Computed values

Q: What does GGA-PBEsol give for BaAlSiH (P3m1)?
A: The crystallographic density Dx is 3.945 g/cm3, the mean nearest-neighbour (NN) spacing is 2.140 Å, the cell length a is 4.300 Å, the c-axis lattice parameter is 5.084 Å and the ⟨dNN⟩ (Ba site, 3-fold coordination) is 2.558 Å.
In the lab, it shows a = 4.309 Å (powder).

Task: estimate the GGA-PBEsol result for TaW2 (I4/mmm).
Answer: C13 192.6 GPa, C33 455.6 GPa, C44 122.5 GPa, isotropic Poisson ratio (VRH) 0.304, polycrystalline P-wave velocity 4.943 km s⁻¹ and vt (polycrystal) 2.625 km s⁻¹